sinoite (disilicon dinitride oxide) by DFT (LDA) → average volume per atom 11.8 Å³ per atom; vs lab value: volume 11.82 Å³/atom (diffraction)
Zn2SeTe (No. 160) by PBEsol+D3(BJ) → average volume per atom 24.2 Å³ per atom
Sn3SeTe2 (No. 164), at 8 GPa by DFT-PBEsol → average volume per atom 26.0 Å³ per atom
CoNiSi2 (No. 31), (001)-plane biaxial strain: +1% by PET-MAD-S 1.6 (machine-learned potential) → average volume per atom 11.8 Å³ per atom
ZrSiO4 (zirconium silicate) (No. 150) by rigid-ion Morse (force field) → average volume per atom 21.3 Å³ per atom; vs lab value: ZrSiO4 (I41/amd): volume 10.93 Å³/atom (diffraction)
γ-cobalt orthosilicate, (001)-plane biaxial strain: +0.5% by rigid-ion Morse (force field) → average volume per atom 9.7 Å³ per atom; vs lab value: unstrained Co2SiO4 (Pnma): volume 10.62 Å³/atom (diffraction)
CrCl2 (chromium(II) chloride) (No. 34) by optB88-vdW → average volume per atom 22.1 Å³ per atom; vs lab value: CrCl2 (Pnnm): volume 22.88 Å³/atom (diffraction)
4H-germanium (No. 194) by DFT-PBEsol → average volume per atom 22.8 Å³ per atom; vs lab value: Ge (Fd-3m): volume 22.63 Å³/atom (diffraction)
Ga2NP (No. 123) by PET-MAD-S 1.6 (machine-learned potential) → average volume per atom 13.3 Å³ per atom
TiRuO4 (No. 113), uniaxial strain ∥ [001]: -0.5% by SevenNet-0 (machine-learned potential) → average volume per atom 10.9 Å³ per atom
Ag3NbSe4 (No. 215) by DFT-PBEsol → average volume per atom 28.1 Å³ per atom
low quartz (silica), at 5 GPa by DFT-PBE → average volume per atom 11.9 Å³ per atom; vs lab value: SiO2 (P3121) at ambient pressure: volume 12.58 Å³/atom (diffraction)
Cd4SeTe3 (No. 6) by DFT-PBEsol → average volume per atom 32.7 Å³ per atom
CsW2Se6 (No. 227) by SevenNet-0 (machine-learned potential) → average volume per atom 31.0 Å³ per atom
cubic LaAlO3 (Pm-3m), -3% uniaxial strain along [110] by PBE+D3 → average volume per atom 10.7 Å³ per atom; vs lab value: unstrained LaAlO3 (Pm-3m): volume 11.11 Å³/atom (diffraction)
TaW (No. 65), uniaxial strain ∥ [100]: +1.5% by EAM (force field) → average volume per atom 16.8 Å³ per atom
Pd5Hg (No. 156), (11-20)-plane biaxial strain: +1% by SevenNet-0 (machine-learned potential) → average volume per atom 16.6 Å³ per atom
AuSbSSe (R3m), at 2 GPa by PBE+D3 → average volume per atom 26.8 Å³ per atom
Sr2Cl2BrI (No. 160), (0001)-plane biaxial strain: +1.2% by PET-MAD-S 1.6+D3(BJ) (machine-learned potential) → average volume per atom 33.8 Å³ per atom
A15 Ta3Sn, (001)-plane biaxial strain: +2.4% by DFT-PBEsol → average volume per atom 18.8 Å³ per atom; vs lab value: unstrained Ta3Sn (Pm-3n): volume 18.36 Å³/atom (diffraction)
Pd2GeSi (No. 31), uniaxial strain ∥ [001]: +1.5% by SevenNet-0 (machine-learned potential) → average volume per atom 15.7 Å³ per atom
4H-silicon carbide, (0001)-plane biaxial strain: +4.5% by DFT-PBE → average volume per atom 11.4 Å³ per atom; vs lab value: unstrained SiC (R3m): volume 10.33 Å³/atom (diffraction)
TiSi2O6 (C222) by PET-OMAD-S (machine-learned potential) → average volume per atom 15.7 Å³ per atom
PdAg3Cu2Sn2 (No. 6), (100)-plane biaxial strain: +1% by PET-MAD-S 1.6 (machine-learned potential) → average volume per atom 16.9 Å³ per atom